DFT results

inverse spinel MgGa2O4 (space group Imma, no. 74) | MACE-MPA-0 (machine-learned potential) | bulk modulus K: 167 GPa [experiment: MgGa2O4 (spinel, Fd-3m): bulk modulus 192 GPa (single crystal, 298 K, derived from measured elastic stiffnesses)]
KPb2 (space group Fd-3m) | PBEsol | bulk modulus K: 25 GPa
cubic Pb4C3Ge (space group P-43m, no. 215) | PBE+D3(BJ) | bulk modulus K: 60 GPa
hexagonal Ni2AsSb (space group P-6m2, no. 187) | MACE-MPA-0 (machine-learned potential) | bulk modulus K: 118 GPa
PCl3 (space group P63) | rev-vdW-DF2 | bulk modulus K: 7 GPa
Sb (space group Im-3m) | PBEsol | bulk modulus K: 71 GPa [experiment: Sb (R-3m): bulk modulus 39.8 GPa]
monoclinic Ga2SbBr (space group Cm, no. 8) | PBE+D3(BJ) | bulk modulus K: 16 GPa
trigonal Ru2PtNi (space group P3m1, no. 156) | SevenNet-0 (machine-learned potential) | bulk modulus K: 302 GPa
tetragonal SrIn2Ag (space group P4/mmm, no. 123) | PBEsol | bulk modulus K: 47 GPa
cubic TcO3 (space group Pm-3m, no. 221) | PBE | bulk modulus K: 212 GPa
PbGe9 (space group Imm2) | GFN1-xTB (tight binding) | bulk modulus K: 65 GPa
tetragonal LuMn2AlAs (space group I4mm, no. 107) | SevenNet-0 (machine-learned potential) | bulk modulus K: 92 GPa
TaVC2 (space group P4/mmm) | PBEsol | bulk modulus K: 329 GPa
Li2CaSrH6 (space group P4/mmm) | PET-OMat-S (machine-learned potential) | bulk modulus K: 44 GPa
CsBa2PI2 (space group P-6m2) | SevenNet-l3i5 (machine-learned potential) | bulk modulus K: 18 GPa
B1 MgSe | PET-OMAD-S (machine-learned potential) | bulk modulus K: 63 GPa [experiment: bulk modulus 62.8 GPa (powder, energy-dispersive X-ray diffraction under pressure)]
HfNbTi2O8 (space group Cmm2) | MACE-MPA-0 (machine-learned potential) | bulk modulus K: 172 GPa
c-ZrO2 | PET-MAD-S 1.6 (machine-learned potential) | bulk modulus K: 246 GPa [experiment: ZrO2 (cubic, Fm-3m): bulk modulus 239 GPa (film, nanostructure, nanocrystalline, 5-10 nm grains, stabilizer-free, derived from indentation, nanoindentation)]
Pt (space group Fm-3m) | r2SCAN | bulk modulus K: 273 GPa [experiment: bulk modulus 276 GPa (fcc)]
rhombohedral InBNAs (space group R3m, no. 160) | MACE-MPA-0 (machine-learned potential) | bulk modulus K: 71 GPa
Nb4CrN5 (space group I4/mmm) | PET-OMat-S (machine-learned potential) (remark: not the ground state) | bulk modulus K: 277 GPa
cubic Mo2Al (space group Fm-3m, no. 225) | EAM (force field) | bulk modulus K: 149 GPa
rhombohedral BaPbOS (space group R3m, no. 160) | PBE (remark: doubtful: the cell is unstable against strain in DFT) | bulk modulus K: 48 GPa
tetragonal CsKCdSe2 (space group P-4m2, no. 115) | MACE-MPA-0 (machine-learned potential) | bulk modulus K: 21 GPa
rocksalt GeSe | PBEsol | bulk modulus K: 66 GPa [experiment: GeSe (Pnma): bulk modulus 37.9 GPa]
orthorhombic Ga5P4As (space group Imm2, no. 44), at the lattice parameters of Al5P4As | GFN1-xTB (tight binding) | bulk modulus K: 88 GPa
CaF2-type PtGa2 | r2SCAN | bulk modulus K: 134 GPa
orthorhombic PdFe2 (space group Fmmm, no. 69) | PET-OMat-S (machine-learned potential) | bulk modulus K: 150 GPa
cubic CdBe3Te4 (space group P-43m, no. 215) | PBEsol | bulk modulus K: 55 GPa
TaSi5C6 (space group P31m) | GFN1-xTB (tight binding) | bulk modulus K: 187 GPa
ZrTaSi2 (space group P21/m) | PET-MAD-S 1.6 (machine-learned potential) | bulk modulus K: 166 GPa
tetragonal SiGeO4 (space group I-4m2, no. 119) | MACE-MPA-0 (machine-learned potential) | bulk modulus K: 179 GPa